Simulation summary

Formula	Symmetry	System	Method	Remark	Result	expt.
InAl₂B₂As₅	P1	Cm order with 37% unlike pairs	HSE06 hybrid DFT	-	lattice constant a 3.769 Å; lattice constant b 5.372 Å; lattice constant c 10.24 Å; density 4.775 g/cm³; mean distance to the nearest neighbour 2.234 Å	-
PbSr₂RhO₅	Immm	-	OFR2	doubtful: the average over energy may be far from the value at the Fermi level itself, and can even change the other way	density of states within about 0.2 eV of the Fermi level 0.385 states/eV per atom	-
Ba₃ScPt₄	P4/mmm	-	mBEEF	-	density of states within about 0.2 eV of the Fermi level 0.262 states/eV per atom	-
CsSnBr3	P4/mbm	-	MGGAC	-	calculated band gap 1.11 eV	-
LiNbO3-type MgTiO₃	-	-2% biaxial strain in the (0001) plane	GGA-PBEsol	-	hole mass (harmonic mean over directions) 1.766 m_e; energy relative to the unstrained cell 9.812 meV/atom; mean in-plane stress, positive in tension -7.899 GPa	-
cubic LaTiO3	Pm-3m	-	GGA-PBEsol	-	volume 11.9 Å³ per atom	volume = 12.05 Å³/atom (diffraction)
In2Al6Sb5As3	P3m1	-0.5% biaxial strain in the (0001) plane	TASK	-	onset of strong absorption (10 per μm) 3.060 eV; reflectance at 589 nm 27.34 %; refractive index at 589 nm 3.190; extinction coefficient at 589 nm 0.075; refractive index at 193 nm 1.406; extinction coefficient at 193 nm 2.645	-
Ge₂H₁₂B₂N₂	P2₁/c	-	rVV10	-	volume 9.6 Å³ per atom	-
Au₂Bi₂ZrO₄Se₂	I4/mmm	-	WC	doubtful: it includes the strain energy of another functional's geometry	formation energy -1.30 eV per atom	-
chalcopyrite AgAlSe₂	-	+0.5% uniaxial strain along [001]	GGA-PBEsol	-	onset of strong absorption (10 per μm) 2.658 eV; reflectance at 589 nm 26.23 %; refractive index at 589 nm 3.082; extinction coefficient at 589 nm 0.220; refractive index at 193 nm 2.019; extinction coefficient at 193 nm 2.072	unstrained AgAlSe2 (chalcopyrite, I-42d): refractive index = 2.47
BeSc2SiN4	I-42m	-	r2SCAN meta-GGA	-	hole mass (harmonic mean over directions) 1.826 m_e; shear modulus (Hill average) 50.58 GPa; Young's modulus (Hill average) 137.8 GPa; elastic constant C11 209.5 GPa; elastic constant C12 142.7 GPa	-
LaYO₂Te	I4mm	-1.6% biaxial strain in the (001) plane	SevenNet-0 (machine-learned potential)	-	energy relative to the unstrained cell 5.110 meV/atom; mean in-plane stress, positive in tension -2.438 GPa	-
Rh₂Pt₇	P3̄1m	-	GGA-PBEsol	-	density of states within about 0.2 eV of the Fermi level 1.839 states/eV per atom; shear modulus (Hill average) 89.94 GPa; Young's modulus (Hill average) 244.5 GPa; elastic constant C11 413.1 GPa; elastic constant C12 237.2 GPa; elastic constant C13 219.8 GPa	-
PdN₂F₁₄	I4/m	-	r²SCAN+D3(BJ)	-	calculated band gap 2.78 eV	-
HfZr₂Pt₄Bi₄	C2	-	MACE-MPA-0+D3(BJ) (machine-learned potential)	-	volume 24.4 Å³ per atom	-
Mn₂CoPt₂Ni₃	Amm2	-	r2SCAN meta-GGA	-	formation energy -0.30 eV per atom	-
CrNi8	I4/mmm	-	PET-OMat-S (machine-learned potential)	-	elastic constant C44 137.7 GPa; Poisson's ratio (Hill average) 0.289; longitudinal speed of sound in a polycrystal 6.026 km/s; transverse speed of sound in a polycrystal 3.284 km/s; elastic Debye temperature 493.3 K	-
LiLaTi₂O₆	R3	-	r²SCAN+rVV10	-	hole mass (harmonic mean over directions) 2.896 m_e	-
Ca₂PtAu	Amm2	-1.2% uniaxial strain along [100]	r2SCAN meta-GGA	-	density of states within about 0.2 eV of the Fermi level 0.330 states/eV per atom; mean Fermi velocity 7.112 10⁵ m/s; energy relative to the unstrained cell 0.532 meV/atom; uniaxial stress, positive in tension -0.575 GPa	-
Sn9Ge3Si8	C2	-1% uniaxial strain along [001]	GGA-PBEsol	-	volume 26.5 Å³ per atom	-
NaLi₃Ta₄O₁₂	Im3̄	-	r2SCAN meta-GGA	-	volume 10.8 Å³ per atom	-
CuCoS2	P63/mmc	-	PBEsol+DMFT	-	largest lasting moment of a d shell in the paramagnet 0.024 μB; largest instantaneous moment of a d shell 1.255 μB	-
Hf₄Pd₂AgAu₅	I4mm	I4mm order with 50% unlike pairs	r2SCAN meta-GGA	-	density of states within about 0.4 eV of the Fermi level 0.292 states/eV per atom; energy relative to the I4mm order with 40% unlike pairs -3.307 meV/atom	-
Sn₂N₂BrI	Pmm2	-	PET-OMAD-S+D3(BJ) (machine-learned potential)	-	bulk modulus 48 GPa	-